formula; space group; measured; method; result
BaNi2P2O8; R-3, #148; volume 11.91 Å³/atom (diffraction); PBE; volume 12.4 Å³/atom
Pt3NiY4; Pm, #6; -; r2SCAN; volume 21.6 Å³/atom
AlRbS2; C2/c, #15; -; HSEsol; volume 27.8 Å³/atom
Li12O5(O2); Pmmm; -; r2SCAN; "D_calc 2.06 g/cc; energy relative to the most stable decomposition products 63 meV/atom; cohesive energy (E_coh) 3.87 eV/atom"
SrB2O3F2; P21/c; -; G0W0 with the Bethe-Salpeter equation (from r²SCAN); "lowest G₀W₀-BSE excitation energy at Q = 0 10.43 eV; theoretical exciton binding energy E_b accounted for in the optical band gap 0.99 eV"
NiReO4; P21/c; -; r2SCAN; volume 10.5 Å³/atom
c-titanium(IV) sulfide; -; TiS2 (C2/m): volume 39.12 Å³/atom (diffraction); HSE06; volume 19.6 Å³/atom
Rh2MgSe4; Fd-3m, #227; -; r2SCAN; volume 21.4 Å³/atom
K3HS; P21/m, #11; -; a fit to the RPA's screening (on r²SCAN's bands); range-separation parameter μ 1.14 Å⁻¹
VCr2O7; P-1, #2; -; r²SCAN+U; "volume expansion upon Li insertion -3.7 %; average lithium insertion voltage 3.25 V; mean binding energy of lithium atoms occupying interstitial voids 3.25 eV/atom; number of Li atoms inserted per formula unit 1; energy above competing phases after full Li insertion 66 meV/atom"
SiPN3; Cc, #9; -; PBE; E_form -0.62 eV/atom
rhombohedral TiF3; R-3c; -; r2SCAN; theoretical direct gap E_g^dir 0.33 eV
NiCo4La; Cmmm, #65; -; r2SCAN; E_form -0.03 eV/atom
NaLi3MoO5; P-1; -; r2SCAN; "D_calc 3.75 g/cc; cohesive energy (E_coh) 4.77 eV/atom"
ZnOsZrLu; P4/nmm, #129; -; r2SCAN; bulk modulus 134 GPa
RhNaAs; P21/c, #14; -; r2SCAN; "D_calc 5.97 g/cc; energy relative to the most stable decomposition products 14 meV/atom; cohesive energy (E_coh) 3.71 eV/atom; electronic DOS g(E_F) 0.04 per eV per atom"